| compound | symmetry | system | theory | remark | result | experimental value |
|---|---|---|---|---|---|---|
| Al5Ga | #164 | - | r2SCAN meta-GGA | - | cell volume per atom 16.1 Å³/atom | - |
| monoclinic hafnium oxide | #14 | [100], [010] shear strain component = +1.5% | r2SCAN meta-GGA | - | low-frequency dielectric constant 17.7 | unstrained HfO2 (monoclinic, P21/c): static permittivity 17 |
| AlCdSbSe | #160 | - | r2SCAN meta-GGA | - | cell volume per atom 29.1 Å³/atom | - |
| CuInSSe | I212121 | -1.5% uniaxial strain along [001] | B3PW91 | - | theoretical smallest direct gap 1.282 eV; strain energy 0.766 meV atom⁻¹; uniaxial stress (+ tensile, − compressive) -0.610 GPa | unstrained CuInSSe (alloy, I-42d): band gap 1.2 eV |
| Pd8Mn | #139 | - | MACE-MPA-0 (machine-learned potential) | - | elastic stiffness c44 79.45 GPa; polycrystalline Poisson's ratio ν (Hill average) 0.342; polycrystalline longitudinal sound velocity 4.376 km s⁻¹; shear sound speed (polycrystalline) 2.146 km s⁻¹; Debye temperature from elastic wave velocities 288.4 K | - |
| AuAgIr2Y4C2 | #139 | - | PBEsol+SOC | - | cell volume per atom 18.7 Å³/atom | - |
| Ru2CaP2 | #139 | - | HSE06 hybrid DFT | - | ΔEf -1.09 eV atom⁻¹ | - |
| B2 iron monoaluminide | - | - | HSE06 hybrid DFT | doubtful: the run may have ended in a false, metastable or unconverged electronic or spin state | electronic DOS in a window of about ±0.4 eV centered on the Fermi energy 0.761 states/eV per atom; spin polarization near the Fermi level -82.36 %; largest single-site spin moment (m_max) 0.932 μ_B | ordered moment 0 μB (for Fe) |
| Ni2ZrSb | #194 | - | DFT (PBEsol) | - | electronic DOS in a window of about ±0.2 eV centered on the Fermi energy 0.743 states/eV per atom | - |
| MnCr7 | I4/mmm | - | PET-OMat-S (machine-learned potential) | - | ΔEf 0.01 eV atom⁻¹ | - |
| Cd3ZnTe4 | #160 | - | PET-OMAD-S+D3(BJ) (machine-learned potential) | - | ΔEf -0.27 eV atom⁻¹ | - |
| AlBAs2 | #115 | +0.75% biaxial strain parallel to (001) | r2SCAN meta-GGA | without LO-TO splitting | highest Γ-point phonon frequency 623 cm⁻¹ | - |